Compound  Space group  System  Theory  Remark  Theoretical band gap Eg [eV]  observed
Fe2MoB4  Immm, no. 71  -  LDA (VWN)  -  0.00  -
C3Si  P-4m2  +2% biaxial strain in the (001) plane, other dimensions held  DFT (PBEsol)  -  1.41  -
GeSi7C8  P3m1, no. 156  -  B3LYP  -  3.15  -
cubic diamond (carbon)  -  -  r2SCAN meta-GGA  -  4.33  band gap 5.5 eV (diamond, bulk)
TiNbO4  P-4m2  -  HSE06 hybrid DFT  -  0.00  -
Nb2O3Se  P3m1, no. 156  under biaxial strain of +1.5% in the (0001) plane  r2SCAN meta-GGA  -  0.00  -
ZnSiS3  R3c, no. 161  -  DFT (PBE)  -  0.36  -
Sc2InAlO6  R3  R3 order with 77% unlike pairs  DFT (PBE)  -  3.52  -
InScN2  P-4m2  +1% biaxial strain in the (001) plane  revPBE  -  1.42  -
AlInN2  P3m1, no. 156  -  GW (G0W0 from PBE)  -  1.24  Al0.5In0.5N (alloy, wurtzite, P63mc): optical gap 2.56 eV (film, sputtered on sapphire, degenerate n-type 10^20-10^21 cm-3, Burstein-Moss shifted)
AgAlO2 (silver aluminium oxide)  R3m, no. 160  at p = 4.5 GPa  PBE+D3(BJ)  -  1.22  AgAlO2 (β, cristobalite type) at ambient pressure: band gap 2.95 eV
Sb2Te3 (diantimony tritelluride)  Pnma, no. 62  under uniaxial strain of +2.4% in the [001] direction, other dimensions fixed  PBE+D3(BJ)  -  0.44  unstrained Sb2Te3 (layered quintuple-layer structure, R-3m): band gap 0.2 eV (scanning tunneling spectroscopy)
CrScH2  Pmmm, no. 47  lattice fixed to that of ScVH2  DFT-LDA  -  0.00  -
WSnLi2Se6  R3, no. 146  -  DFT (PBE)  -  0.16  -
HgCdBr4  -  freestanding sheet, +3.2% in-plane uniaxial strain perpendicular to the shortest lattice vector  HSE06@PBE  -  3.17  -
Ni7PdGe4Si4  Pm, no. 6  uniaxial strain ε = -0.8% along [001]  r2SCAN meta-GGA  -  0.00  -
Ca3SiO  Imma, no. 74  under biaxial strain of +2% in the (001) plane  DFT (PBEsol)  doubtful: the gap is so narrow that the bands may be crossed or inverted  0.10  unstrained Ca3SiO (Imma): band gap 0.87 eV (powder, diffuse reflectance)
LiRh2La2  P4/mbm, no. 127  -  rSCAN  -  0.00  -
ZrHf2Se6  Immm, no. 71  -  r2SCAN meta-GGA  -  0.00  -
MoWSTe3  P3m1, no. 156  uniaxial strain ε = +2% along [11-20]  HSEsol  -  0.74  -
BiAgO2  P4mm, no. 99  -  r2SCAN meta-GGA  -  0.50  -
ZrNbSr2O6  P4/mmm, no. 123  at p = 15 GPa  DFT (PBE)  -  0.00  -
TiWC2  P3m1, no. 156  -  MS2  -  0.00  -
SrBi3  Pm-3m  -  rSCAN  -  0.00  band gap 0 eV (a metal, no gap)